Computed values

HSE06@PBE predicts that ordered Ge0.5Si0.5O2 [No. 4] (at 8 GPa) has a computed minimum direct energy gap of 6.577 eV.

PW91 gives Hf3 Si5 Ti2 Zr2 [No. 5] (at 3 GPa) an electronic DOS in a window of about ±0.4 eV centered on the Fermi energy of 0.695 states/eV per atom.

rev-vdW-DF2 predicts that hexagonal boron nitride has a ΔEf of -1.36 eV per atom. In experiments on it, the formation enthalpy is -59.97 kcal/mol, or -1.3 eV/atom (hexagonal, 298 K, fluorine combustion calorimetry).

DFT-LDA predicts that zinc-blende GaSb [F-43m] (remark: without LO-TO splitting) has a highest phonon wavenumber at q = 0 (without LO–TO splitting) of 230 cm^-1. In the lab, it shows a highest zone-centre phonon of 225.6 cm⁻¹ (zinc blende, Raman scattering).

r²SCAN predicts that Al1 Ru2 Ti1 [No. 225] (using the TiNi2Al cell parameters) has an electronic DOS in a window of about ±0.2 eV centered on the Fermi energy of 0.785 states/eV per atom and a mean Fermi speed of 3.726 10⁵ m/s.

PBE+D3(BJ) gives 1T-tantalum(IV) sulfide ([1-100] axis strained uniaxially by -1%) (remark: without LO-TO splitting) a highest phonon wavenumber at q = 0 (without LO–TO splitting) of 378 cm^-1. In the lab, unstrained TaS2 (2H, P63/mmc) shows a highest zone-centre phonon of 400 cm⁻¹ (Raman spectroscopy).

r²SCAN predicts that C5 Hf1 Ta2 W2 [No. 44] ([010] axis strained uniaxially by -1.2%) has a lattice parameter along the a axis of 3.156 Å, a b-axis lattice constant of 4.405 Å, a unit cell dimension c of 15.77 Å, a volumetric mass density of 14.66 g/cc, an avg. NN distance rNN of 2.202 Å and a minimum distance from W to its nearest neighbors of 2.197 Å.

PBE+U predicts that Ca1 Cu13 Gd2 Tl2 [No. 166] has a maximum atom-resolved spin moment of 6.980 Bohr magnetons.

GGA-PBE predicts that HfZrO4 [P-4m2] (-0.5% uniaxial strain along [001]) (remark: doubtful) has a lowest Γ-point phonon frequency excluding acoustic modes (imaginary reported as negative) of 71.97 cm^-1.

PBE+U gives Fe1 Ge2 O7 Sr2 [No. 113] an atomic volume of 15.7 A^3/atom.

GGA-PBEsol gives anatase titania ((001)-plane biaxial strain: +2%) (remark: without LO-TO splitting) a highest phonon wavenumber at q = 0 (without LO–TO splitting) of 573 cm^-1. Experimentally, unstrained TiO2 (anatase, I41/amd) has a highest zone-centre phonon of 639 cm⁻¹ (powder, Raman).

GGA-PBEsol gives Ti3Ta2Al11 [P4mm] (+1.2% uniaxial strain along [100]) a unit cell dimension c of 16.50 Å, a volumetric mass density of 5.302 g/cc, an avg. NN distance rNN of 2.760 Å, a minimum distance from Al to its nearest neighbors of 2.760 Å, a longest Al bond length in the first coordination shell of 2.908 Å and an average transverse strain of -0.337 %.

r²SCAN predicts that Pt1 Sc1 Ta1 Zn1 [No. 99] has an atomic volume of 17.1 A^3/atom.

GFN1-xTB (tight binding) predicts that 2H-Si0.5Ge0.5 has a computed minimum direct energy gap of 1.050 eV.

DFT-LDA predicts that magnetite (ferroferric oxide) has an electronic DOS in a window of about ±0.4 eV centered on the Fermi energy of 0.577 states/eV per atom, a spin polarization ratio near the Fermi energy of -49.27 % and a maximum atom-resolved spin moment of 3.316 Bohr magnetons. Experimentally, it has an ordered moment of 3.7 μB (powder, for Fe, 298 K, B (octahedral) site, room temperature uncertain).

GGA-PBEsol predicts that TiSi (titanium monosilicide) [No. 65] ((010)-plane biaxial strain: +3%) has a longest Ti bond length in the first coordination shell of 2.765 Å and an out-of-plane strain normal to (010) of -4.665 %.

r²SCAN gives Ag2AlInTe4 [I-4] (+1.6% biaxial strain in the (001) plane) an out-of-plane strain normal to (001) of -2.212 %.

PBE0 gives KIn2Cl3 [Immm] a computed minimum direct energy gap of 3.365 eV.

GGA-PBEsol predicts that B1 terbium arsenide has an electronic DOS in a window of about ±0.2 eV centered on the Fermi energy of 3.026 states/eV per atom, a mean Fermi speed of 0.484 10⁵ m/s, a spin polarization ratio near the Fermi energy of -95.66 % and a maximum atom-resolved spin moment of 5.801 Bohr magnetons. When TbAs (Fm-3m) is measured, the ordered moment is 7.7 μB (powder, for Tb, neutron diffraction).

DFT-LDA gives SrSnO2 [P21/m] a ΔEf of -2.30 eV per atom.

GGA-PBE predicts that Ta2NbWO8 [C2/m] (+2.4% biaxial strain in the (001) plane, other dimensions held) has an electronic DOS in a window of about ±0.4 eV centered on the Fermi energy of 0.501 states/eV per atom and an average in-plane stress (tensile positive) of 11.53 GPa.

TPSS predicts that ScTi3C4 [Cmmm] (+1.5% biaxial strain in the (010) plane) has an electronic DOS in a window of about ±0.2 eV centered on the Fermi energy of 0.276 states/eV per atom.

PBE+U gives Ag1 Na1 Ni1 O2 [No. 36] a maximum atom-resolved spin moment of 0.000 Bohr magnetons.

HSE predicts that Hf1 O8 Ta2 Ti1 [No. 21] has a maximum atom-resolved spin moment of 0.707 Bohr magnetons.

GGA-PBE gives Ge1 Mn3 [No. 194] (+3.6% (10-10) biaxial strain, out-of-plane dimension fixed) a net magnetic moment μ of 1.39 Bohr magnetons per atom. Experiment gives unstrained Ge1 Mn3 (D0_22, I4/mmm) a saturation moment per atom of 0.23 μB (298 K, composition Mn3.4Ge).

DFT-LDA predicts that GaSe (gallium(II) selenide) [No. 194] has an electronic DOS in a window of about ±0.2 eV centered on the Fermi energy of 0.282 states/eV per atom and a mean Fermi speed of 8.723 10⁵ m/s.

GGA-PBEsol gives Hf1 Si8 Ta1 Ti1 V1 [No. 8] ([010] axis strained uniaxially by +2%) a longest Si bond length in the first coordination shell of 2.871 Å and an average transverse strain of -0.641 %.

DFT-LDA predicts that Ge4SSe2Te [Pm] (remark: doubtful) has an electron effective mass m* of 0.21 m_e.

GFN1-xTB (tight binding) gives C1 Ge4 Si3 Sn2 [No. 44] ((001)-plane biaxial strain: +2%) an energy difference ΔE with respect to the unstrained lattice of 5.494 meV/atom and an average in-plane stress (tensile positive) of 1.991 GPa.

GGA-PBEsol predicts that In2Ga3As5 [R3m] (+3% biaxial strain in the (0001) plane) (remark: doubtful: the gap is so narrow that the bands may be crossed or inverted) has a computed minimum direct energy gap of 0.096 eV. Experimentally, Ga0.6In0.4As (alloy, F-43m) has a band gap of 0.9 eV (polycrystal, direct, n-type, extrapolated to 0 K, optical absorption).

GGA-PBE predicts that As2 Ru1 Sn1 [No. 160] (at 0.5 GPa) has an electronic DOS in a window of about ±0.2 eV centered on the Fermi energy of 0.643 states/eV per atom and a mean Fermi speed of 4.521 10⁵ m/s.

SevenNet-l3i5 (machine-learned potential) predicts that Na1 O6 Pb2 Y1 [No. 123] has a bulk modulus B of 114 GPa.